Formula & Symmetry & System & expt. & Theory & Cell volume per atom [Å³ per atom] \\
\hline
Ce2UO6 & Immm & - & - & r2SCAN+U & 13.6 \\
Fe7Rh & P4/mmm & - & - & DFT-r2SCAN & 12.2 \\
Yb$_{4}$Rh$_{7}$As$_{6}$ (ytterbium rhodium arsenide) & Im$\bar{3}$m, No. 229 & - & volume = 16.54 Å³/atom (diffraction) & DFT-r2SCAN & 17.0 \\
Ba$_{4}$OI$_{6}$ & P6$_{3}$mc, No. 186 & - & volume = 38.89 Å³/atom (150 K, diffraction) & r2SCAN+rVV10 & 39.3 \\
Yb3AgIn2 & P-3m1 & - & - & DFT-r2SCAN & 25.9 \\
PaCo$_{2}$Si$_{2}$ (protactinium cobalt silicide) & I4/mmm, No. 139 & - & - & DFT-r2SCAN & 14.5 \\
KLaO$_{2}$ (potassium lanthanum oxide) & R$\bar{3}$m, No. 166 & - & volume = 18.49 Å³/atom (diffraction) & DFT-HSE06 & 18.6 \\
Ni$_{4}$Ga$_{3}$Al intermetallic & R3, No. 146 & - & - & DFT-r2SCAN & 12.2 \\
TlAgPb2F6 & P3m1 & - & - & DFT-r2SCAN & 17.7 \\
KLaSe$_{2}$ (potassium lanthanum selenide) & R$\bar{3}$m, No. 166 & - & - & r2SCAN+rVV10 & 31.8 \\
Tl$_{2}$TiO$_{3}$ (thallium titanium oxide) & P2$_{1}$/m, No. 11 & - & - & DFT-PBE & 20.9 \\
Cs2Li4Te3 & I4/mmm & - & - & DFT-r2SCAN & 31.2 \\
YFe$_{2}$Co$_{3}$ intermetallic & P6/mmm, No. 191 & - & - & DFT-r2SCAN & 14.2 \\
NaBeP & P63/mmc & - & - & r2SCANh & 17.0 \\
Rb$_{3}$LiSb$_{4}$O$_{12}$ & R3, No. 146 & - & - & DFT-r2SCAN & 16.6 \\
W$_{2}$Mo$_{3}$S$_{10}$ (tungsten molybdenum sulfide) & Cm, No. 8 & - & - & r2SCAN+rVV10 & 18.1 \\
CoFe3O6 & P1 & - & - & r2SCAN+U & 10.8 \\
Pa$_{2}$Ti intermetallic & P$\bar{3}$m1, No. 164 & - & - & optB86b-vdW & 22.3 \\
Li$_{2}$CuGa intermetallic & P4/nmm, No. 129 & - & - & DFT-r2SCAN & 13.8 \\
Hf$_{3}$Te$_{2}$ (hafnium telluride) & I4/mmm, No. 139 & - & - & r2SCAN+D4 & 25.2 \\
CuZr$_{6}$N$_{3}$ (copper zirconium nitride) & R$\bar{3}$m, No. 166 & without spin polarization & - & rev-vdW-DF2 & 15.8 \\
ThPb intermetallic & P2$_{1}$3, No. 198 & - & ThPb (I41/amd): volume = 29.15 Å³/atom (diffraction) & DFT-r2SCAN & 31.6 \\
NaSbTeSe & Pm & - & - & DFT-r2SCAN & 30.7 \\
AgNiF$_{5}$ (silver nickel fluoride) & C2/c, No. 15 & - & - & r2SCAN+U & 13.2 \\